DFT results

Y$_{3}$In$_{2}$Al$_{2}$GaN$_{8}$ (space group Cm, no. 8), uniaxial [100] strain of +1.2%
functional: r²SCAN
theoretical bandgap energy: 1.67 eV

ordered AlP$_{0.5}$As$_{0.5}$ (space group R3m, no. 160)
functional: DFT-LDA
theoretical bandgap energy: 1.33 eV

Mg$_{2}$CdZn$_{3}$O$_{6}$ (space group P3m1, no. 156)
functional: rev-vdW-DF2
theoretical bandgap energy: 1.34 eV

Al$_{3}$PAs$_{2}$ (space group Imm2, no. 44)
functional: HSE06@PBE
theoretical bandgap energy: 2.08 eV

α-Fe2O3 (space group R-3c)
functional: LDA+U
remark: doubtful: the run may have ended in a false, metastable or unconverged electronic or spin state
theoretical bandgap energy: 1.69 eV
lab value: band gap 2.2 eV (hematite, direct)

Sr2TiSnO6 (space group I4/m), +1.6% uniaxial strain along [100], other dimensions held
functional: r²SCANh
theoretical bandgap energy: 4.32 eV

LiScS$_{2}$ (space group R$\bar{3}$m, no. 166), -3% biaxial strain in (0001), no Poisson relaxation
functional: r²SCAN
theoretical bandgap energy: 1.58 eV

CaCd2As2 (space group P-3m1)
functional: PBEsol+D3
theoretical bandgap energy: 0.44 eV

2H-tungsten(IV) selenide (space group P6$_{3}$/mmc, no. 194), under 2 GPa pressure
functional: rev-vdW-DF2
theoretical bandgap energy: 0.83 eV
lab value: WSe2 (P63/mmc) at ambient pressure: band gap 1.21 eV (indirect, bulk)

InGaSe2 (space group P63mc)
functional: GW (G0W0@PBE)
theoretical bandgap energy: 1.12 eV

cubic BaTiO3 (space group Pm-3m), -1.2% biaxial strain in the (001) plane
functional: GGA-PBE
theoretical bandgap energy: 1.69 eV
lab value: unstrained BaTiO3 (Pm-3m): band gap 3.41 eV (thermal gap from high-temperature equilibrium conductivity (above 600 C), conductivity minimum vs PO2)

W$_{2}$MoReSe$_{8}$ (space group Pmm2, no. 25)
functional: GFN1-xTB (tight binding)
remark: doubtful: it relaxed to a cell whose proportions differ from the given one's by over 8%
theoretical bandgap energy: 0.00 eV

CuAu-type Ga$_{0.5}$In$_{0.5}$P, under 1.5 GPa pressure
functional: GW (G0W0@PBE)
theoretical bandgap energy: 1.74 eV
lab value: Ga0.5In0.5P (phase not stated) at ambient pressure: band gap 1.8 eV

Al4PAs3 (space group Pmm2), +2% biaxial strain in the (001) plane
functional: GW (G0W0@PBE)
theoretical bandgap energy: 1.81 eV

Sr$_{3}$ReH$_{7}$ (space group P6$_{3}$/mmc, no. 194), uniaxial [0001] strain of +1.5%
functional: GGA-PBEsol
theoretical bandgap energy: 0.74 eV

Ru4GeSi3 (space group R3)
functional: GGA-PBEsol
theoretical bandgap energy: 0.18 eV

CdZn3Se4 (space group P3m1)
functional: HSE
theoretical bandgap energy: 2.02 eV
lab value: CdZn3Se4 (alloy, F-43m): band gap 2.46 eV (film, 15 K, photoluminescence)

wurtzite GaP (space group P63mc), +2% biaxial strain in the (10-10) plane, other dimensions held
functional: GW (G0W0@PBEsol)
theoretical bandgap energy: 1.89 eV
lab value: GaP (P63mc): band gap 2.19 eV (nanostructure, film, 10 K, photoluminescence excitation)

ordered Si$_{0.5}$Ge$_{0.5}$NF (space group Cmmm, no. 65)
functional: r²SCAN+D3(BJ)
theoretical bandgap energy: 1.85 eV

GeSc$_{2}$Se$_{2}$Te$_{2}$ (space group C2, no. 5), atomic ordering with Imm2 symmetry
functional: GGA-PBE
theoretical bandgap energy: 0.29 eV

ordered SrZr$_{0.5}$Ti$_{0.5}$O$_{3}$ (space group Amm2, no. 38)
functional: GGA-PBE
theoretical bandgap energy: 2.84 eV

lanthanum titanium trioxide (space group P3m1, no. 156), at the lattice parameters of LaLuO$_{3}$
functional: GGA-PBE
theoretical bandgap energy: 0.00 eV
lab value: unstrained LaTiO3 (orthorhombic perovskite, Pnma): band gap 0.2 eV (Mott gap)

GeSi$_{5}$ (space group Imm2, no. 44), [100], [001] shear strain component = +1.2%
functional: GGA-PBE
theoretical bandgap energy: 0.50 eV

Si$_{2}$CO$_{6}$ (space group C2, no. 5), under 8 GPa pressure
functional: HSE06@PBE
theoretical bandgap energy: 8.88 eV